B1 HfN (-1.2% isotropic strain within the (110) plane) was studied in r²SCAN, where its atomic volume equals 11.4 Å³/atom. In the lab, unstrained HfN (Fm-3m) shows a volume of 11.53 Å³/atom (diffraction).

Within PET-OMat-S (machine-learned potential), ZB AsGa is found to have an atomic volume of 23.8 Å³/atom. Experimentally, AsGa (F-43m) has a volume of 22.59 Å³/atom (diffraction).

Within MEAM (force field), γ-TiAl (space group P4/mmm) (-1.5% biaxial strain in the (001) plane) is found to have an atomic volume of 16.3 Å³/atom.

Within PET-OMat-S (machine-learned potential), hcp Y (+0.5% isotropic strain within the (0001) plane) is found to have an atomic volume of 33.1 Å³/atom. Measurements on unstrained Y (P63/mmc) find a volume of 33.18 Å³/atom (diffraction).

rocksalt SSr (space group Fm-3m, cubic) was studied in GGA-PBEsol, where its atomic volume equals 26.7 Å³/atom. When it is measured, the volume is 27.26 Å³/atom (diffraction).

α-Ti (+0.8% isotropic strain within the (0001) plane) was studied in PET-MAD-S 1.6 (machine-learned potential), where its atomic volume equals 17.6 Å³/atom. When unstrained Ti (P63/mmc) is measured, the volume is 17.66 Å³/atom (diffraction).

Within PET-MAD-S 1.6 (machine-learned potential), antifluorite K2Te is found to have an atomic volume of 45.2 Å³/atom. When K2Te (Fm-3m) is measured, the volume is 45.15 Å³/atom (diffraction).

rhombohedral GeSe was studied in GGA-PBEsol, where its atomic volume equals 21.8 Å³/atom. In the lab, GeSe (Pnma) shows a volume of 22.91 Å³/atom (diffraction).

AlB2-type B2V (P = 5 GPa) was studied in r²SCAN, where its atomic volume equals 7.6 Å³/atom. As measured, B2V (P6/mmm) at ambient pressure has a volume of 7.82 Å³/atom (diffraction).

diamond-cubic Ge (space group Fd-3m) was studied in GFN1-xTB (tight binding), where its atomic volume equals 24.4 Å³/atom. In experiments on it, the volume is 22.64 Å³/atom (298 K, diffraction).

zincblende CdTe (+1% isotropic strain within the (001) plane) was studied in GGA-PBEsol, where its atomic volume equals 34.4 Å³/atom. In experiments on unstrained CdTe (F-43m), the volume is 34.01 Å³/atom (diffraction).

Within PET-OMAD-S (machine-learned potential), LiMgPdSb (space group F-43m, cubic) is found to have an atomic volume of 16.9 Å³/atom.